Calculated properties

Ga2SeS (space group P3m1)
functional: HSE06@PBE
calculated minimum direct energy gap: 1.890 eV

MgZnCl4 (space group Cmmm, #65)
functional: RPBE
calculated minimum direct energy gap: 3.317 eV

RbH (space group Fm-3m, #225), at the lattice parameters of KH
functional: GW (G₀W₀@PBE)
calculated minimum direct energy gap: 5.003 eV

GaP (space group F-43m, #216), at the lattice parameters of GaAs
functional: PBE0
calculated minimum direct energy gap: 1.923 eV
observed: unstrained GaP (F-43m): smallest direct gap 2.78 eV (298 K, at zone centre)

CaCeCo2O6 (space group R32, #155), at 2 gigapascals
functional: PBEsol+U
calculated minimum direct energy gap: 1.179 eV

GaAlAs2 (space group P3m1)
functional: revTPSS
calculated minimum direct energy gap: 0.978 eV

AgAlPt3O8 (space group R3m, #160), (0001)-plane biaxial strain: +2%, cell clamped out of plane
functional: DFT (PBE)
calculated minimum direct energy gap: 1.099 eV

SnGe3O8 (space group Immm, #71), -1.2% uniaxial strain parallel to [010]
functional: PBE+D3
calculated minimum direct energy gap: 1.058 eV

CaCdI4 (space group C2/m, #12)
functional: HSEsol
calculated minimum direct energy gap: 3.321 eV

ZrO2 (space group Pca21)
functional: PBE0@PBE
calculated minimum direct energy gap: 6.791 eV
observed: ZrO2 (monoclinic, P21/c): smallest direct gap 5.3 eV (electron energy loss spectroscopy)

Ba2BiTaO6 (space group R-3, #148), +0.8% (10-10) biaxial strain
functional: HSE06@PBE
remark: doubtful: the cells may differ in a second way, such as a distortion that only some of them made, so their differences needn't come from the stated change
calculated minimum direct energy gap: 3.611 eV
observed: Ba2BiTaO6 (R-3): band gap 3.2 eV (film, 40 nm, optical absorption)

willemite-II Si3N4 (space group I-43d, #220), +2% (001) biaxial strain
functional: HSE06@PBE
calculated minimum direct energy gap: 5.594 eV
observed: unstrained Si3N4 (cubic spinel, Fd-3m): band gap 4.8 eV (powder, soft X-ray absorption and emission spectroscopy)

BaNi2As2O8 (space group R-3, #148), at the lattice parameters of BaNi2P2O8
functional: DFT (PBEsol)
calculated minimum direct energy gap: 1.625 eV

CuAlF2Cl2 (space group P4mm, #99)
functional: PBE+D3(BJ)
calculated minimum direct energy gap: 0.867 eV

In2AlSb3 (space group P3m1, #156), -1% uniaxial strain parallel to [11-20]
functional: LAK
calculated minimum direct energy gap: 0.384 eV

SnHgBi4Te8, 2D sheet
functional: HSE06@PBE
calculated minimum direct energy gap: 0.730 eV

SiGe (space group P3m1, #156), +1.2% (0001) biaxial strain
functional: DFT (PBEsol)
calculated minimum direct energy gap: 0.532 eV

MgCd2Zn2S5 (space group R3m), at 2 GPa
functional: HSE06+D3(BJ)-ATM
calculated minimum direct energy gap: 2.692 eV

Ba3SrTa2O9 (space group P63/mmc, #194)
functional: HSE06@PBE
calculated minimum direct energy gap: 5.690 eV

NaBiS2 (space group I41/amd, #141)
functional: HSE06@PBE
calculated minimum direct energy gap: 1.245 eV
observed: NaBiS2 (alloy, Fm-3m): band gap 1.4 eV (nanostructure, optical absorption)

HfZrO4 (space group P-4m2), at 6 GPa
functional: HSE06@PBE
calculated minimum direct energy gap: 6.462 eV

NaH2AlCO5 (space group Imma, #74), +2% uniaxial strain parallel to [001]
functional: PBE0@PBE
calculated minimum direct energy gap: 8.131 eV

HfZrSe3Te, 2D sheet, strained +1% along both in-plane axes
functional: r2SCAN meta-GGA
calculated minimum direct energy gap: 0.292 eV

Sc2Ge2Te5 (space group P-3m1, #164), +0.5% (11-20) biaxial strain
functional: r²SCAN+rVV10
calculated minimum direct energy gap: 0.792 eV

CdSnBr4 (space group C2/m, #12), at the lattice parameters of CdSnCl4
functional: DFT-LDA
calculated minimum direct energy gap: 2.287 eV

LaLiH2F2 (space group R3m, #160)
functional: GW (G₀W₀@PBE)
calculated minimum direct energy gap: 4.575 eV

SnZn3S2Se2, sheet
functional: HSE06 hybrid DFT
calculated minimum direct energy gap: 1.994 eV

Se (space group P3121), +3.6% shear strain between [0001] and [11-20]
functional: HSE06@PBE
calculated minimum direct energy gap: 0.978 eV
observed: unstrained Se (P3221): smallest direct gap 1.95 eV (at an unstated temperature)

InGaSe2 (space group I222, #23), (001)-plane biaxial strain: +1.5%, cell clamped out of plane
functional: r2SCAN meta-GGA
calculated minimum direct energy gap: 0.335 eV

CuAgAl2Se4 (space group I-4, #82), (001)-plane biaxial strain: +2%, cell clamped out of plane
functional: PBEsol+D3(BJ)
calculated minimum direct energy gap: 0.713 eV

Li3VO4 (space group Pnma, #62), under uniaxial strain of +3% in the [001] direction, other dimensions fixed
functional: B3LYP
calculated minimum direct energy gap: 5.775 eV
observed: unstrained Li3VO4 (Pmn21): optical gap 3.87 eV (single crystal, UV-visible transmission edge)

Y2GeSiO7 (space group Cm, #8)
functional: GW (G₀W₀@PBE)
calculated minimum direct energy gap: 6.641 eV